HSE06@PBE run on CdHgZnTe3 (space group Imm2), (010) surface, 6.9 Å film finished: calculated Eg^dir = 1.817 eV
PBEsol run on GeSi5 (100) (space group Imm2), 7.8 Å slab, dangling bonds saturated with H finished: calculated Eg^dir = 1.080 eV
PBEsol run on Ag2Tl2AsCl (100) (space group Pmn2_1), 4.6 Å thick film finished: calculated Eg^dir = 1.269 eV
r2SCAN run on CdHgSSe (space group R3m) finished: calculated Eg^dir = 0.208 eV
rVV10 run on GeBi2S2Te2 (space group R3m) finished: calculated Eg^dir = 0.774 eV
PBEsol run on MgCd2HgSe4 (010) (space group Cm), 6.4 Å thick film finished: calculated Eg^dir = 1.506 eV
PBE+D3 run on α-anhydrous cadmium sulfate (100), 9.9 Å thick film finished: calculated Eg^dir = 3.016 eV
HSE06@PBE run on CdZnSSe (space group P3m1), (11-20) surface, 8.2 Å film finished: calculated Eg^dir = 2.794 eV; vs lab value: Cd0.5Zn0.5S0.5Se0.5 (wurtzite, P63mc): band gap = 2.45 eV (film, 300 K, optical transmission)